DFT results

ordered Ti0.25Zr0.75Pt (Pmmm) by EAM (force field) → volume 19 Å³/atom
Ba2CoOsO6 (Fm-3m) by SevenNet-0 (machine-learned potential) → lowest optical phonon at the zone centre (negative if imaginary) 96.29 cm⁻¹
AuCu3 (I4/mmm), uniaxial strain ∥ [001]: +3% by EAM (force field) → volume 13 Å³/atom; vs experiment: unstrained AuCu3 (Pm-3m): volume = 13.08 Å³/atom (diffraction)
MoAu4 (C2/m), +1% biaxial strain in the (010) plane by GGA-PBEsol → lattice constant a 9.103 Å, lattice constant b 4.026 Å, lattice constant c 6.424 Å, density 17.54 g/cm³, mean distance to the nearest neighbour 2.816 Å, shortest distance from Mo to its first shell of neighbours 2.854 Å
EuI3O9 (P2_1/c) by GGA-PBEsol → shear modulus (Hill average) 26.33 GPa, Young's modulus (Hill average) 65.87 GPa, largest spin moment on one atom 6.078 μB, Poisson's ratio (Hill average) 0.251, longitudinal speed of sound in a polycrystal 3.646 km/s, transverse speed of sound in a polycrystal 2.103 km/s
Rb2PdH6 (Fm-3m), (001)-plane biaxial strain: -1% by LDA+SOC → energy relative to the unstrained cell 0.283 meV/atom, mean in-plane stress, positive in tension -0.292 GPa
CoCrRhSe4 (Cm), 120° spiral spin structure by LDA → largest spin moment on one atom 2.382 μB, energy relative to the parallel start 1.837 meV per Cr atom
ordered Zr1.5Ti1.5Pb (P-6m2) by r²SCAN → formation energy -0.1 eV/atom
2H-VTe2 by r2SCAN+D3(BJ) → density of states within about 0.2 eV of the Fermi level 0.155 states/eV per atom, spin polarisation near the Fermi level 63.94 %, largest spin moment on one atom 1.263 μB
rock-salt MgS (Fm-3m) by MS1 → calculated band gap 3.5 eV
Cr4Fe (I4/m) by r²SCAN → volume 11 Å³/atom
CsTcF6 (R-3m), -3% biaxial strain in the (0001) plane by GGA-PBEsol → energy relative to the unstrained cell 3.193 meV/atom, mean in-plane stress, positive in tension -0.812 GPa